formula & symmetry & case & theory & remark & result & experiment \\
\hline
PdNi2Ga & P4/mmm & -0.8% biaxial strain in the (110) plane & hybrid DFT (HSE06) & doubtful: it relaxed to a cell whose proportions differ from the given one's by over 8% & calculated electronic band gap 0.00 eV & - \\
Ti$_{3}$Se$_{4}$Te$_{2}$ & P3m1, no. 156 & - & rVV10 & - & V/N 24.4 Å³/atom & - \\
FrCsAt$_{2}$ & P4/mmm, no. 123 & -0.8% biaxial strain in the (001) plane & DFT (PBEsol) & without LO-TO splitting & highest-frequency Γ mode without LO–TO splitting 56 cm^-1 & - \\
CaCu$_{3}$B & P4mm, no. 99 & - & hybrid DFT (HSE06) & - & average DOS within approximately ±0.2 eV of the Fermi level 0.177 states/eV per atom & - \\
Li4BaP2 & R-3m & - & hybrid DFT (HSE06) & - & calculated electronic band gap 1.37 eV & - \\
wurtzite-stannite Cu$_{2}$CdSiS$_{4}$ & - & -0.75% uniaxial strain along [010] & DFT (PBEsol) & without LO-TO splitting & highest-frequency Γ mode without LO–TO splitting 513 cm^-1 & - \\
MgPd$_{2}$Al & Fm$\bar{3}$m, no. 225 & - & DFT (LDA) & - & average DOS within approximately ±0.2 eV of the Fermi level 0.370 states/eV per atom; VRH shear modulus G 43.68 GPa; VRH Young's modulus 119.5 GPa; elastic stiffness coefficient c$_{11}$ 172.8 GPa; elastic stiffness coefficient c$_{12}$ 138.9 GPa; elastic stiffness coefficient c$_{44}$ 80.66 GPa & - \\
InTaO4 & Pnc2 & - & DFT (r2SCAN) & - & V/N 12.1 Å³/atom & InTaO4 (P2/c): volume 11.98 Å³/atom (diffraction) \\
TiPt$_{2}$S$_{2}$Se$_{4}$ & Cm, no. 8 & - & HSE06+D3(BJ) & - & calculated smallest valence-to-conduction band gap at the same k-point 1.122 eV & - \\
hafnium dioxide & C2/m, no. 12 & - & hybrid DFT (HSE06) & - & V/N 14.3 Å³/atom & HfO2 (P21/c): volume 11.53 Å³/atom (diffraction) \\
Zr$_{2}$Co$_{2}$Ag & Immm, no. 71 & +1.5% biaxial strain in the (001) plane & PET-OMat-S (machine-learned potential) & - & energy relative to the unstrained structure 4.332 meV per atom; average in-plane normal stress (+ tensile, − compressive) 2.695 GPa & - \\
V$_{2}$B$_{3}$ & Cmcm, no. 63 & -1% biaxial strain in the (001) plane & MACE-MPA-0 (machine-learned potential) & without LO-TO splitting & highest-frequency Γ mode without LO–TO splitting 920 cm^-1 & - \\
ScPdNiGa & F$\bar{4}$3m, no. 216 & - & DFT (PBEsol) & - & calculated electronic band gap 0.00 eV & - \\
NaBrF$_{2}$ & P6$_{3}$/mmc, no. 194 & -1.5% uniaxial strain along [0001], other dimensions held & DFT (r2SCAN) & without LO-TO splitting & highest-frequency Γ mode without LO–TO splitting 528 cm^-1 & - \\
TiMoSSe$_{3}$ & P3m1, no. 156 & +0.8% biaxial strain in the (0001) plane & HSE06+D3(BJ) & - & calculated electronic band gap 0.00 eV & - \\
Pd$_{2}$Tl$_{3}$ & P$\bar{3}$m1, no. 164 & - & vdW-DF & - & calculated electronic band gap 0.00 eV & - \\
Sr$_{2}$BiTaO$_{6}$ & R$\bar{3}$, no. 148 & - & r2SCAN+D3(BJ)-ATM & - & orientationally averaged effective hole mass (harmonic average) 0.472 m₀; largest normal-mode wavenumber at the simulation cell's Brillouin-zone center 774.5 cm^-1 & - \\
anti-B-sesquioxide-type trimagnesium dinitride & - & - & DFT (r2SCAN) & - & lowest ω$_{opt}$(Γ) (< 0 if imaginary) 127.0 cm^-1 & - \\
HfTi$_{3}$Zr$_{4}$N$_{2}$ & Fmmm, no. 69 & - & HSE12 & - & V/N 16.8 Å³/atom & - \\
vanadium monohydride & Cccm, no. 66 & - & DFT (PBEsol) & - & V/N 7.7 Å³/atom & - \\
KAgZn$_{3}$SO$_{3}$ & Cm, no. 8 & - & DFT (PBEsol) & doubtful & orientationally averaged effective hole mass (harmonic average) 0.536 m₀ & - \\
Sn$_{2}$Cd$_{3}$SSe$_{4}$ & R3m, no. 160 & - & hybrid DFT (HSE06) & - & formation enthalpy -0.52 eV/atom & - \\
MgMnCu$_{4}$Si$_{2}$S$_{8}$ & Pm, no. 6 & - & hybrid DFT (HSE06) & - & largest normal-mode wavenumber at the simulation cell's Brillouin-zone center 528.6 cm^-1; max. atomic spin moment m$_{s}$ 4.470 μ_B; energy relative to the composition-weighted average of MgCu$_{2}$SiS$_{4}$ and MnCu$_{2}$SiS$_{4}$ in their Pmn21 forms 0.013 meV per atom & - \\
HfTiMnCo & P4mm & - & OFR2 & - & V/N 13.9 Å³/atom & - \\